beta-RbNdMo2O8: theory against experiment

Volume
- calculated, r2SCAN: 17 Å³/atom
- calculated, r²SCAN+rVV10: 16.44 Å³/atom
- expt.: 16.66 Å³/atom (diffraction)